GGA-PBEsol predicts that hexagonal ZnSe (ε_[0001] = +0.5%, uniaxial) has a volume of 22.4 Å³ per atom. As measured, unstrained ZnSe (P63mc) has a volume of 22.39 Å³/atom (diffraction). LDA gives ordered Cd0.5Zn0.5H2 (#65) a volume of 9.5 Å³ per atom. GGA-PBEsol predicts that trigonal Te (#152) has a volume of 32.0 Å³ per atom. In experiments on it, the volume is 33.77 Å³/atom (diffraction). GGA-PBE predicts that ZrW2Mo (#10) (under 10 GPa pressure) has a volume of 16.4 Å³ per atom. GGA-PBEsol predicts that La2Ti2O7 pyrochlore (biaxial ε∥ = +1%, (001) plane) has a volume of 12.8 Å³ per atom. When unstrained La2Ti2O7 (P21) is measured, the volume is 12.65 Å³/atom (diffraction). GGA-PBE gives InN (F-43m) (-2.4% biaxial strain in the (001) plane) a volume of 16.0 Å³ per atom. In experiments on unstrained InN (P63mc), the volume is 15.39 Å³/atom (diffraction). LDA gives ordered PbHf0.5Zr0.5O3 (#123) a volume of 13.7 Å³ per atom. AM05 predicts that InGaAlSb3 (#156) (biaxial ε∥ = -3.6%, (0001) plane) has a volume of 29.4 Å³ per atom. AM05 gives ordered Ge0.75Si0.25 (#156) a volume of 22.3 Å³ per atom. PET-OMat-S (machine-learned potential) gives HfZr5N6 (#187) (biaxial ε∥ = +1%, (10-10) plane) a volume of 12.3 Å³ per atom. PET-OMat-S (machine-learned potential) gives Al5InSb6 (#157) (biaxial ε∥ = +1%, (0001) plane) a volume of 31.7 Å³ per atom. PET-OMAD-S (machine-learned potential) predicts that GeSiN2O (P21) (-2% uniaxial strain along [010]) has a volume of 12.7 Å³ per atom. LDA predicts that IrPdGeSi (#6) has a volume of 14.7 Å³ per atom. revPBE predicts that CoSe (#194) has a volume of 15.0 Å³ per atom. Experiment gives it a volume of 15.12 Å³/atom (diffraction). PET-MAD-S 1.6 (machine-learned potential) gives InGa6YN8 (#111) a volume of 12.6 Å³ per atom. PBE+U predicts that IrMn3F12 (Im-3m) has a volume of 16.0 Å³ per atom.